How well do first-principles methods describe Co3O4 (Fd-3m)?

### Bulk modulus
| source | value | notes |
|---|---|---|
| experiment | 190 GPa | - |
| experiment | 190.5 GPa | polycrystal, 295 K, resonant ultrasound spectroscopy |
| PET-OMat-S (machine-learned potential) | 192 GPa | calculated |
| DFT (LDA) | 255 GPa | calculated |
| DFT (PBEsol) | 232 GPa | calculated |
| PET-OMat, Reuss's bound at 300 K, on a structure that the potential relaxed and DFT didn't | 186 GPa | calculated |
| r2SCAN+U, Reuss's bound at 300 K | 208 GPa | calculated |
| DFT (PBE) | 206 GPa | calculated |
| DFT (r2SCAN) | 230 GPa | calculated |
| LAK | 221 GPa | calculated |
| hybrid DFT (HSE06) | 233 GPa | calculated |
| HSEsol | 252 GPa | calculated |
| vdW-DF2 | 180 GPa | calculated |
| PBEsol, Reuss's bound at 300 K, on the crystal relaxed again in that | 228 GPa | calculated |
| RPBE | 187 GPa | calculated |
| PBE0 | 234 GPa | calculated |

### Néel temperature
| source | value | notes |
|---|---|---|
| experiment | 33 K | spinel, bulk |
| r2SCAN+U | 29 K | calculated |
| r2SCAN+U fit to orders, Monte Carlo | 29 K | calculated |

### Cohesive energy
| source | value | notes |
|---|---|---|
| experiment | 3162 kJ/mol, or 4.682 eV per atom | standard enthalpy of atomisation at 298 K |
| experiment | 4.6535 eV per atom | cubic, 0 K |
| DFT (r2SCAN) | 5.01 eV/atom | calculated |
| DFT (PBE) | 4.96 eV/atom | calculated |
| r2SCAN+rVV10 | 5.18 eV/atom | calculated |